Computed values

monoclinic In-Au-Ni-Sn compound InAuNiSn (space group C2/m) | SOGGA | near-Fermi-level density of states (DOS, window half-width ≈ 0.2 eV): 0.487 states/eV per atom
ThSi2 (space group P6/mmm), neutral Si vacancy, 24-atom cell, Si-rich | HSE06 (remark: doubtful: it includes the strain energy of another functional's geometry) | ΔEf: 0.15 eV
hexagonal zirconium molybdenum nitride (ZrMoN2) (space group P-6m2), Vac_{N}⁰ (next to 2 Mo and 3 Zr), supercell size: 32 atoms | HSE06 | near-Fermi-level density of states (DOS, window half-width ≈ 0.4 eV): 0.330 states/eV per atom
rhombohedral magnesium iron germanide (MgFe6Ge4) (space group R-3m), (10-11) facet, 8.4-Å-thick slab | r2SCAN (remark: doubtful) | surface formation energy: 1.28 J m⁻²
orthorhombic La1 Ni1 Pt1 Sc1 Zn4 (space group Amm2) | PET-OMat-S (machine-learned potential) | bulk modulus B: 83 GPa
Sc3ZrPd12 (space group P4/mmm) | vdW-DF3-opt1 | near-Fermi-level density of states (DOS, window half-width ≈ 0.4 eV): 0.589 states/eV per atom
tetragonal titanium copper antimonide (TiCuSb) (space group I4/mmm), Cu_{i}⁰, supercell size: 30 atoms | PBEsol | near-Fermi-level density of states (DOS, window half-width ≈ 0.4 eV): 0.623 states/eV per atom
monoclinic cesium chromium sulfide (CsCr5S8) (space group C2/m) | r2SCAN (remark: not the ground state) | cell parameter a: 18.09 Å | lattice parameter b: 3.515 Å | lattice parameter c: 8.857 Å [measured: a = 17.915, b = 3.464, c = 8.732 Å (diffraction, on the paper's own axes)]
(001)-oriented tetragonal Ho-Au compound HoAu2 surface (space group I4/mmm), 4.5-Å-thick slab | PBEsol+SOC | magnetic moment per atom: 1.17 μ_B/atom
orthorhombic titanium tungsten boride (TiWB2) (space group Pmc21), B_{i}⁰, supercell size: 32 atoms | PBEsol | near-Fermi-level density of states (DOS, window half-width ≈ 0.4 eV): 0.233 states/eV per atom
(110)-oriented Heusler MnRh2Al surface, 8.4-Å-thick slab | optB86b-vdW | magnetic moment per atom: 1.06 μ_B/atom
(11-20)-oriented WZ AlAs surface, 10.0-Å-thick slab | PBEsol | surface formation energy: 0.74 J m⁻²
(11-20)-oriented hexagonal Ag-In compound AgIn3 surface (space group P-6m2), 8.1-Å-thick slab | r2SCAN+D3(BJ) (remark: doubtful: the cells may differ in a second way, such as a distortion that only some of them made, so their differences needn't come from the stated change) | work function φ: 4.05 eV
monoclinic Ca-Zn-Al compound CaZnAl (space group C2/m) | r2SCAN | near-Fermi-level density of states (DOS, window half-width ≈ 0.4 eV): 0.429 states/eV per atom
SrZrN2 (space group Imma) | optB86b-vdW | near-Fermi-level density of states (DOS, window half-width ≈ 0.4 eV): 0.222 states/eV per atom
VNbMo2O10 (space group P4mm) | HSE06 | near-Fermi-level density of states (DOS, window half-width ≈ 0.4 eV): 0.117 states/eV per atom | highest spin magnetic moment among all atomic sites: 0.725 μB
Se1 Te3 Zr2, freestanding sheet | WC | electron affinity (EA): 4.97 eV
orthorhombic Y-Au-Ga-Al compound Y2Au3Ga4Al (space group C222), Hf_{Y}, sublattice concentration 1/6 | r2SCAN | near-Fermi-level density of states (DOS, window half-width ≈ 0.4 eV): 0.328 states/eV per atom
tetragonal barium magnesium platinum germanide (BaMgPtGe2) (space group I-4m2), (100) facet, 8.8-Å-thick slab | r2SCAN+SOC (remark: doubtful: it includes the strain energy of another functional's geometry) | surface formation energy: 0.84 J m⁻²
(100)-oriented tetragonal Rh-Ni compound RhNi4 surface (space group I4/m), 8.4-Å-thick slab | HSE06 | computed bandgap energy: 0.00 eV
rhombohedral scandium oxide (ScO) (space group R-3m), (10-10) facet, 9.5-Å-thick slab | r2SCAN | surface formation energy: 1.29 J m⁻²
monoclinic zirconium tantalum carbide (Zr4Ta2C5) (space group C2/m) | BEEF-vdW | cell volume per atom: 13.5 Å³ per atom
orthorhombic Co-Ni-Cu-Al compound Co2NiCuAl4 (space group Pmm2), Pd_{Co} (site 2 of 2), sublattice concentration 1/8 | HSE06 | near-Fermi-level density of states (DOS, window half-width ≈ 0.4 eV): 0.227 states/eV per atom
cubic hafnium titanium nitride (Hf3TiN) (space group Pm-3m) | MS-B86bl | cell volume per atom: 17.4 Å³ per atom